CoFe3 (Cmmm, no. 65), uniaxial [010] strain of -3% | SevenNet-l3i5 (machine-learned potential) | energy relative to the unstrained cell: 0.749 meV/atom | uniaxial stress, positive in tension: 0.083 GPa
KNbO3 (Pm-3m) | rev-vdW-DF2 | volume: 13 Å³/atom; vs expt.: KNbO3 (P4mm): volume = 12.98 Å³/atom (diffraction)
Zr2PbBaO6 (P4/mmm, no. 123), uniaxial [001] strain of +0.8% | PBEsol (remark: doubtful) | mean electron mass: 0.90 m_e
K2NiO2 (I4/mmm), -1.2% biaxial strain in the (001) plane | PBEsol | net moment: 0.4 μB/atom
AlGa (R-3m, no. 166), ε_biax = -3% in the (0001) plane | PBEsol (remark: doubtful: the k-mesh, or the interpolation on it, may be too coarse) | lowest optical phonon at the zone centre (negative if imaginary): 68.13 cm⁻¹
hexagonal gallium mononitride | PET-OMat-S (machine-learned potential) (remark: without LO-TO splitting) | top optical phonon: 668 cm-1; vs expt.: highest zone-centre phonon = 692 cm⁻¹ (300 K, inelastic x-ray scattering)
CrBaSb2 (I4/mmm, no. 139), uniaxial [100] strain of +2.4% | PBE | lattice constant c: 24.71 Å | density: 5.893 g/cm³ | mean distance to the nearest neighbour: 3.046 Å | shortest distance from Sb to its first shell of neighbours: 2.738 Å | longest distance from Sb to its first shell of neighbours: 3.142 Å | mean transverse strain: -0.789 %
Ga2AlLaO6 (R3, no. 146) | LDA | mean electron mass: 0.33 m_e
MnAg3As2O8 (C2/c, no. 15) | r2SCAN | net moment: 0.3 μB/atom
α-cristobalite SiO2 (P41212) | PBE | lowest optical phonon at the zone centre (negative if imaginary): 38.90 cm⁻¹ | mean electronic relative permittivity: 2.220 | long-wavelength refractive index (mean over directions): 1.490 | birefringence (extraordinary less ordinary index): -0.003; vs expt.: electronic permittivity = 2.2 (along c), refractive index = 1.484 (α-cristobalite, at 589.2 nm), size of the birefringence = 0.003 (β-cristobalite (low), at 589 nm)
BiIn3Ni8 (P-6m2, no. 187) | vdW-DF-C09 | calculated band gap: 0.0 eV
wurtzite AlN (P63mc) | PET-OMat-S (machine-learned potential) (remark: without LO-TO splitting) | top optical phonon: 704 cm-1; vs expt.: AlN (F-43m): highest zone-centre phonon = 646 cm⁻¹ (film, infrared spectroscopic ellipsometry)
Mo2TaZr2Hf (Imm2, no. 44), ε_biax = +3% in the (001) plane | PBEsol | longest distance from Zr to its first shell of neighbours: 3.193 Å | strain normal to the (001) plane: -3.427 %
AlNO4 (P3121) | r2SCAN (remark: doubtful) | hole mass (harmonic mean over directions): 6.771 m_e
ZnInSiN3 (Cc, no. 9), ε_biax = +1.2% in the (001) plane | MACE-MPA-0 (machine-learned potential) | energy relative to the unstrained cell: 3.430 meV/atom | mean in-plane stress, positive in tension: 3.667 GPa
NiPtCo (P3m1, no. 156) | r²SCAN+rVV10 | calculated band gap: 0.0 eV
WLa2O6 (I-42m, no. 121), ε_biax = +1% in the (001) plane | PBE | calculated band gap: 4.1 eV
AlInSb2 (Cm, no. 8) | PBEsol+SOC (remark: doubtful) | mean Fermi velocity: 8.301 10⁵ m/s
TiHfCd2O6 (R3, no. 146) | mBJ | hole mass (harmonic mean over directions): 1.661 m_e
Zn2MnLi3Ge2 (P-3m1, no. 164) | PBE | energy of formation: -0.2 eV/atom
K2SnCl6 (potassium chlorostannate) (Fm-3m, no. 225), at a pressure of 1 GPa | PBE | volume: 28 Å³/atom; vs expt.: K2SnCl6 (Fm-3m) at ambient pressure: volume = 27.64 Å³/atom (diffraction)
MoW3S4Se4 (Pm, no. 6), uniaxial [010] strain of -0.75% | LDA | hole mass (harmonic mean over directions): 0.807 m_e
In2GaAl2Sb5 (R3m), +0.5% uniaxial strain along [1-100] | PBE | energy relative to the unstrained cell: 0.127 meV/atom | uniaxial stress, positive in tension: 0.283 GPa
V4Tm9P (P63/mmc, no. 194) | PBE | volume: 24 Å³/atom
Sn2S3Se (Pmc21, no. 26), uniaxial [010] strain of +1% | SevenNet-0+D3(BJ) (machine-learned potential) | volume: 23 Å³/atom
GaIn4P3As2 (R3m, no. 160), ε_biax = +2.4% in the (0001) plane | PBE+D3 | volume: 27 Å³/atom
V2Te3 (R-3, no. 148), ε_biax = +1% in the (0001) plane | PBEsol | calculated band gap: 0.0 eV
TiAl (titanium monoaluminide) (P-6m2, no. 187), (11-20) plane strained biaxially by +1.6%, remaining dimensions unchanged | EAM (force field) | lowest optical phonon at the zone centre (negative if imaginary): 66.47 cm⁻¹
Cd3MgO4 (Pmm2, no. 25), at a pressure of 10 GPa | PBE | calculated band gap: 0.0 eV
Ni2NbTiSi4 (P2/m, no. 10) | PBE | mean distance from the Nb site to its 12 nearest neighbours: 2.754 Å
SnCuP2 (I-42d, no. 122) | PBEsol | volume: 21 Å³/atom
KLaHf2O6 (Pmm2) | PBE (remark: doubtful) | mean electron mass: 0.79 m_e